First-principles data

r2SCAN meta-GGA gives InY (space group P4/mmm) a V/N of 26.4 A^3/atom. Experimentally, InY (Pm-3m) has a volume of 27.65 Å³/atom (diffraction).
r2SCAN+U+rVV10 gives orthorhombic MnYO3 (space group Pnma) a V/N of 11.3 A^3/atom. Measurements on MnYO3 (P63cm) find a volume of 12.37 Å³/atom (180 K, diffraction).
DFT (PBE) predicts that CsI (space group Amm2) has a V/N of 236.9 A^3/atom. Experiment gives CsI (Pm-3m) a volume of 47.62 Å³/atom (diffraction).
r2SCAN+rVV10 gives Au3RbS2 (space group P-3m1) a V/N of 26.4 A^3/atom.
r2SCAN+U predicts that Fe8Mn3MgO16 (space group Pm) has a V/N of 11.0 A^3/atom.
DFT (PBE) predicts that Co2FeH2 (space group P6_3/mmc) has a V/N of 7.4 A^3/atom.
r2SCAN+U gives MnScO3 (space group R-3) a V/N of 11.1 A^3/atom.
r2SCAN meta-GGA predicts that NbNa2F6 (space group P4_2/mnm) has a V/N of 14.2 A^3/atom. Experimentally, it has a volume of 14.51 Å³/atom (diffraction).
r2SCAN meta-GGA gives Al2Rh2Ti (space group P4/mmm) a V/N of 14.2 A^3/atom.
r2SCAN+rVV10 predicts that Cu2GaTe3 (space group Imm2) has a V/N of 26.0 A^3/atom.
r2SCAN+rVV10 gives TcMoN10Cl4 (space group Cm) a V/N of 17.8 A^3/atom.
r2SCAN+rVV10 gives ScHBr (space group R-3m) a V/N of 17.1 A^3/atom.
r2SCAN+U gives Cs2LiCrF6 (space group P-3m1) a V/N of 17.0 A^3/atom.
r2SCAN meta-GGA gives TcTiPb2O6 (space group C2/m) a V/N of 12.4 A^3/atom.
r2SCAN+rVV10 predicts that ordered K0.5Na2.5Bi (space group R-3m) has a V/N of 28.4 A^3/atom.
DFT (PBE) gives orthorhombic Re2U a V/N of 18.1 A^3/atom. In experiments on it, the volume is 18.12 Å³/atom (diffraction).